Computed values

DD-r2SCANH run on Na5InS4 [P21/m], Al substituting for In, 1 in 4 finished: calculated widest band gap in the vicinity of the Fermi level = 4.387 eV, calculated occupied-unoccupied gap = 4.387 eV
LAK run on ruthenium diselenide (RuSe2) [Pa-3], neutral Ru-on-Se antisite defect, 24 atoms per supercell finished: calculated widest band gap in the vicinity of the Fermi level = 0.569 eV, calculated occupied-unoccupied gap = 0.569 eV; vs expt.: undoped RuSe2 (Pa-3): band gap = 0.9 eV
hybrid DFT (HSE06) run on Ba3WO6 [P21/c] finished: calculated widest band gap in the vicinity of the Fermi level = 4.299 eV, calculated occupied-unoccupied gap = 4.299 eV
hybrid DFT (HSE06) run on O8SiSn6 [I-4m2] finished: calculated widest band gap in the vicinity of the Fermi level = 2.190 eV, calculated occupied-unoccupied gap = 2.190 eV
SOGGA11-X run on zinc-blende beryllium telluride, Ge atom occupying a Te lattice site, 1/27 substitution finished: calculated widest band gap in the vicinity of the Fermi level = 1.748 eV, total spin moment per cell = 2 Bohr magnetons, largest local magnetic moment (spin contribution) = 0.523 Bohr magnetons; vs expt.: undoped BeTe (zinc blende, F-43m): band gap = 2.8 eV (300 K, indirect, optical reflection)
DD-r2SCANH run on K3AlO3 [C2/m], Cd substituting for Al, 1 in 4 (remark: doubtful) finished: calculated widest band gap in the vicinity of the Fermi level = 4.032 eV
HSE03 run on clinopyroxene MgGeO3 [C2/c], Ca substituting for Mg (site 2 of 2), 1 in 8 finished: calculated widest band gap in the vicinity of the Fermi level = 4.360 eV, calculated occupied-unoccupied gap = 4.360 eV; vs expt.: undoped MgGeO3 (Pbca): optical gap = 5.68 eV (polycrystal, 295 K, diffuse reflectance)
DFT-LDA run on MgBeZn2O4 [I-42m] finished: calculated widest band gap in the vicinity of the Fermi level = 2.179 eV, calculated occupied-unoccupied gap = 2.179 eV
r2SCAN+rVV10 run on MnRh2S4 [I41/amd] finished: calculated widest band gap in the vicinity of the Fermi level = 0.880 eV, calculated occupied-unoccupied gap = 0.880 eV
DD-r2SCANH run on Gd3O6Y [R-3], N atom occupying an O lattice site (site 2 of 2), 4.17% N doping (remark: doubtful) finished: calculated widest band gap in the vicinity of the Fermi level = 3.453 eV
DFT (PBEsol) run on BeCd2HgTe4 [Pmm2], neutral Hg-on-Te antisite defect (next to 2 Cd and 2 Hg), 32 atoms per supercell finished: calculated widest band gap in the vicinity of the Fermi level = 0.616 eV, calculated occupied-unoccupied gap = 0.616 eV
hybrid DFT (HSE06) run on Mn2Na3O6Sb [C2/m], neutral Sb monovacancy, 48 atoms per supercell finished: calculated widest band gap in the vicinity of the Fermi level = 2.453 eV, calculated occupied-unoccupied gap = 2.453 eV, total spin moment per cell = 1 Bohr magnetons, largest local magnetic moment (spin contribution) = 4.435 Bohr magnetons